{"compound": "cubic TlPtMnTi", "space_group": "F-43m, cubic", "method": "DFT-HSE06", "remark": "doubtful", "maximum local spin moment [μ_B]": 4.120}
{"compound": "monoclinic C2H2N4O12", "space_group": "P21/c, monoclinic", "system": "-2.4% (010) biaxial strain", "method": "DD-RSH-CAM", "calculated band-gap energy [eV]": 9.3}
{"compound": "tetragonal CuPt5Si", "space_group": "P4/mmm, tetragonal", "method": "DFT-HSE06", "incompressibility [GPa]": 227}
{"compound": "monoclinic C20H12F2N4O4", "space_group": "C2/c, monoclinic", "system": "+1% (100) biaxial strain", "method": "DFT (LDA)", "remark": "doubtful", "electron effective mass m* [mₑ]": 8.52}
{"compound": "rock-salt indium(III) phosphide", "space_group": "Fm-3m, cubic", "method": "DFT (LDA)", "volume [A^3/atom]": 20, "experiment": "InP (F-43m): volume 25.27 Å³/atom (diffraction)"}
{"compound": "Mg5RhAg", "space_group": "P4/mmm", "method": "DFT-r2SCAN", "elastic stiffness coefficient c33 [GPa]": 75.15, "elastic stiffness coefficient c44 [GPa]": 30.55, "Poisson's ratio (Voigt–Reuss–Hill average)": 0.315, "vL (polycrystal) [km/s]": 4.831, "transverse acoustic velocity vT in polycrystalline form [km/s]": 2.509, "θD from elastic constants [K]": 309.9}
{"compound": "monoclinic ZnCdMg2Te4", "space_group": "Cm, monoclinic", "system": "uniaxial strain ∥ [001]: -0.5%", "method": "GLLB-SC", "electron effective mass m* [mₑ]": 0.17}
{"compound": "orthorhombic Au2Pd", "space_group": "Cmcm, orthorhombic", "method": "DFT-r2SCAN", "density [g/cc]": 16.64, "average distance from each atom to its closest neighbor [Å]": 2.845, "a [Å]": 4.044, "lattice constant b [Å]": 12.14, "cell length c [Å]": 4.069}
{"compound": "W3Mo2", "space_group": "Fmmm", "system": "-1.5% uniaxial strain along [001]", "method": "DFT-PBEsol", "remark": "doubtful", "E_strain [meV atom⁻¹]": 4.159}
{"compound": "NiMoF6", "space_group": "R-3", "system": "-1.2% uniaxial strain along [0001]", "method": "M06-SX", "magnetic moment per atom [Bohr magnetons per atom]": 0.0}
{"compound": "monoclinic Ga2AlZn3Hf", "space_group": "C2/c, monoclinic", "method": "vdW-DF", "DOS within ~0.4 eV of EF [states/eV per atom]": 0.271}
{"compound": "Sr4ZnCdO6", "space_group": "C2/m", "system": "at 2 GPa", "method": "DFT-PBEsol", "volume [A^3/atom]": 15}
{"compound": "monoclinic Co6IrCu2Ru6", "space_group": "Cm, monoclinic", "system": "ε = +1.6% along [001], all other strain components zero", "method": "HISS", "remark": "not the ground state", "magnetic moment per atom [Bohr magnetons per atom]": 1.5}
{"compound": "alpha-manganese sulphate", "system": "under biaxial strain of -3.6% in the (001) plane, other dimensions fixed", "method": "DFT-PBEsol", "lowest q = 0 optical phonon frequency ν_opt (minus sign if imaginary) [cm⁻¹]": 16.87}
{"compound": "CaInZnSi2", "space_group": "I-4m2", "method": "DFT-PBEsol", "volume [A^3/atom]": 21}
{"compound": "Ta4Pd4AgAu3", "space_group": "C2", "method": "WC", "calculated band-gap energy [eV]": 0.0}